Calculated properties

PET-MAD, anharmonic (SCPH), at 300 K, on a structure that the potential relaxed and DFT didn't run on elpasolite K2NaScF6 (space group Fm-3m), temperature: 300 finished: volume at 300 K by SCPH in a learned potential = 15.35 Å³ per atom; vs lab value: volume 15.20 Å³/atom (diffraction)